crystal & space group & system & functional & result & experimental value \\
\hline
Co1 V3 & Pm$\bar{3}$n, cubic & iron incorporated on the cobalt sublattice, on 1 of 8 sublattice sites & PET-OMat-S (machine-learned potential) & substitution energy 0.0 eV & - \\
SiC & Imm2 & neutral C-on-Si antisite (site 1 of 3), 30-atom cell, Si-rich & GGA-PBE & defect formation energy -0.2 eV & - \\
Ge1 O8 Si1 Zr2 & I$\bar{4}$, tetragonal & - & GGA-PBE & density 5.459 g/cm³; mean distance to the nearest neighbour 1.801 Å; lattice constant a 4.844 Å; lattice constant c 10.66 Å; mean distance from Zr to its 8 nearest neighbours 2.226 Å & - \\
ordered Zr$_{0.5}$Ti$_{0.5}$O$_2$(100) surface & I$\bar{4}$m2, tetragonal & film 5.8 angstroms in thickness & HSEsol & theoretical smallest direct gap 4.378 eV & bulk Zr0.5Ti0.5O2 (alloy, Pbcn): band gap 3.65 eV (diffuse reflectance at room temperature) \\